r2SCAN meta-GGA predicts that monoclinic Na7GdBe8GaO32As7 [C2, monoclinic] has a volume per atom of 12.2 Å³/atom. r2SCAN meta-GGA predicts that hexagonal CsC8 [P63/mmc, hexagonal] has a magnetic moment of 0.00 Bohr magnetons per atom. r2SCAN meta-GGA predicts that rhombohedral SnScO2 [R-3m, rhombohedral] has a ΔH_f of -2.64 eV atom⁻¹. DFT (PBEsol) predicts that BaPtSi [P213] has a volume per atom of 24.1 Å³/atom. r²SCAN+rVV10 predicts that rhombohedral ordered In0.2Al0.8Sb0.8As0.2 [R3m, rhombohedral] has a ΔH_f of -0.27 eV atom⁻¹. r²SCAN+U+rVV10 predicts that tetragonal MoYSbO6 [P-421m, tetragonal] has a volumetric mass density of 5.24 g cm⁻³ and an energy relative to the most stable decomposition products of 87 meV/atom. r²SCAN+U+rVV10 gives tetragonal CuSiO3 [P4/m, tetragonal] a maximum local moment m_max of 0.74 Bohr magnetons, a spontaneous magnetization of 0.00 T and a ferromagnetic stabilization energy relative to the lowest competing magnetic order of -2 meV per magnetic atom. r²SCAN+U+rVV10 gives monoclinic Al2Mn4Bi2PbCaO16 [Pm, monoclinic] an energy of exfoliation of 41.2 meV Å⁻² and an exfoliation energy excluding the vdW contribution of 20.2 meV Å⁻². r2SCAN meta-GGA gives monoclinic Co2ZnN2 [C2/m, monoclinic] a magnetic moment of 0.00 Bohr magnetons per atom. HSE06 hybrid DFT gives monoclinic Tb2Ge2O7 [C2/m, monoclinic] (remark: 4f levels left out) a theoretical energy band gap of 5.80 eV. r2SCAN meta-GGA predicts that tetragonal BeCu2SiTe4 [I-42m, tetragonal] has a volume per atom of 25.1 Å³/atom. r2SCAN meta-GGA gives hexagonal AlW4C3 [P63/mmc, hexagonal] a magnetic moment of 0.00 Bohr magnetons per atom. r2SCAN meta-GGA predicts that Ni2Rh3 [P21/m] has a volume per atom of 12.8 Å³/atom. r2SCAN meta-GGA gives Fe2Pd [P63/mmc] a ΔH_f of 0.01 eV atom⁻¹. HSE06 hybrid DFT gives Mg8Ni5O16 [Pmmm] a maximum local moment m_max of 1.65 Bohr magnetons, a spontaneous magnetization of 0.00 T and a ferromagnetic stabilization energy relative to the lowest competing magnetic order of -89 meV per magnetic atom. r2SCAN meta-GGA predicts that tetragonal SnCo2Ti2Sb [P-4m2, tetragonal] has a magnetic moment of 0.00 Bohr magnetons per atom. the study of adsorption in HSE06 (starting from r²SCAN+rVV10's structures) gives the (001) surface plane of stannite SnCdCu2Te4 an energy of oxygen adsorption with the Heyd–Scuseria–Ernzerhof (HSE06) functional of 1.98 eV, an energy of sulfur adsorption with the Heyd–Scuseria–Ernzerhof (HSE06) functional of 0.99 eV and a difference in adsorption energies (O minus S) at the HSE06 level of 1.00 eV. r2SCAN meta-GGA predicts that the (100) surface plane of tetragonal ordered Sn0.75Si0.25 [I-42d, tetragonal] has an adsorption energy of intact NH3 (r²SCAN) of -0.85 eV. r²SCAN+D4 gives rhombohedral Mo6HfS14Cl12 [R-3m, rhombohedral] a volume per atom of 24.7 Å³/atom. r2SCAN meta-GGA predicts that the (101) surface of LaMgSn [Pnma] has a work function φ of 2.86 eV. r2SCAN meta-GGA gives the (112) surface of Y2WO6 [P212121] (remark: from the mean of two faces 0.5 eV apart; about 0.4 eV less on a face of like energy) a χ (semilocal DFT) of 3.31 eV and a semi-local DFT ionization potential (IP) of 7.30 eV. r²SCAN+D4 gives rhombohedral Ge3P2Se3 [R3m, rhombohedral] a ΔH_f of 0.03 eV atom⁻¹. r2SCAN meta-GGA gives orthorhombic WNa2O4 [Fddd, orthorhombic] a theoretical energy band gap of 4.93 eV. r2SCAN meta-GGA gives Gd7TiTa8O32 [C2] a shear modulus G of 70 GPa and a tensile modulus of 180 GPa. r2SCAN meta-GGA gives hexagonal Sc3SiB4 [P-6m2, hexagonal] a theoretical energy band gap of 0.00 eV. r2SCAN meta-GGA gives the neutral aluminum vacancy in hexagonal AlW2V2C3 [P63/mmc, hexagonal] (Al-rich) a formation enthalpy of 1.38 eV. r²SCAN+rVV10 gives tetragonal Ga3LaTe6 [I4/mcm, tetragonal] a ΔH_f of -0.70 eV atom⁻¹. r2SCAN meta-GGA gives hexagonal ordered Hf0.5Ti0.5WC2 [P63mc, hexagonal] a ΔH_f of -0.58 eV atom⁻¹. PBEsol ΔSCF, scaled to measurement predicts that LaOI [P4/nmm] has an energy of the first 4f→5d absorption band of Ce³⁺ of 3.31 eV and a Ce³⁺ 5d → 4f emission band position of 3.11 eV. r2SCAN meta-GGA predicts that orthorhombic Ga2ZnSiN4 [Pmn21, orthorhombic] has a shear modulus G of 120 GPa and a tensile modulus of 301 GPa. HSE06+D3 gives orthorhombic BiSbSe2S [Pnma, orthorhombic] a volume per atom of 25.3 Å³/atom. r2SCAN meta-GGA predicts that tetragonal PtO has a volumetric mass density of 13.60 g cm⁻³, an energy relative to the most stable decomposition products of 103 meV/atom and a cohesive energy of 4.63 eV atom⁻¹. Measurements on it find a density of 14.1 g/cm³.